Task: estimate the HISS result for ScIrCo4 (space group F-43m).
Answer: density of states within about 0.2 eV of the Fermi level 0.583 states/eV per atom, spin polarisation near the Fermi level -60.11 % and largest spin moment on one atom 2.050 μB

As measured, unstrained Mn3Pt (Pm-3m) has an ordered moment of 3 μB (for Mn, 77 K, neutron powder diffraction).
Q: What does PBEsol give for L12 Mn3Pt (space group Pm-3m) (-1.2% uniaxial strain along [110]) (remark: doubtful)?
A: The density of states within about 0.2 eV of the Fermi level is 0.614 states/eV per atom, the mean Fermi velocity is 3.795 10⁵ m/s, the spin polarisation near the Fermi level is -12.40 %, the largest spin moment on one atom is 2.599 μB, the energy relative to the unstrained cell is -123.9 meV/atom and the uniaxial stress, positive in tension is -12.98 GPa.

Task: estimate the MGGAC result for AlNPSb (space group P2221, #17) (on the lattice of GaAlNP).
Answer: density of states within about 0.2 eV of the Fermi level 0.132 states/eV per atom

Q: What does r2SCAN+SOC give for BaCaAuGa (space group R3m)?
A: The density of states within about 0.2 eV of the Fermi level is 0.629 states/eV per atom.

Task: estimate the mTASK result for AsBa2Cd4P2Sb (space group I4mm, #107) (on the lattice of Ba2Ca4P2SbAs).
Answer: density of states within about 0.2 eV of the Fermi level 0.288 states/eV per atom

Task: estimate the rev-vdW-DF2 result for VMoSSe3 (space group P3m1).
Answer: density of states within about 0.2 eV of the Fermi level 0.243 states/eV per atom, spin polarisation near the Fermi level -19.81 % and largest spin moment on one atom 0.841 μB

Q: What does PBEsol give for BMgRh3 (space group Pm-3m, #221)?
A: The density of states within about 0.2 eV of the Fermi level is 0.759 states/eV per atom, the shear modulus (Hill average) is 107.7 GPa, the Young's modulus (Hill average) is 273.6 GPa, the elastic constant C11 is 421.0 GPa, the elastic constant C12 is 87.21 GPa and the elastic constant C44 is 79.72 GPa.

Task: estimate the MS2 result for BP (space group P-6m2).
Answer: density of states within about 0.2 eV of the Fermi level 0.283 states/eV per atom, mean Fermi velocity 14.93 10⁵ m/s and energy relative to the zinc blende structure 1547 meV/atom

Q: What does TM give for TaPt2SSe5 (space group P3m1) (-1.6% biaxial strain in the (0001) plane)?
A: The density of states within about 0.2 eV of the Fermi level is 0.242 states/eV per atom.

Q: What does LDA give for Sr2Rh (space group Fm-3m)?
A: The density of states within about 0.2 eV of the Fermi level is 0.939 states/eV per atom and the mean Fermi velocity is 3.333 10⁵ m/s.

Q: What does rev-vdW-DF2 give for Pt7Cu (space group Fm-3m)?
A: The density of states within about 0.2 eV of the Fermi level is 1.241 states/eV per atom.

Q: What does rev-vdW-DF2 give for HfTaGa (space group Ima2)?
A: The density of states within about 0.2 eV of the Fermi level is 0.401 states/eV per atom.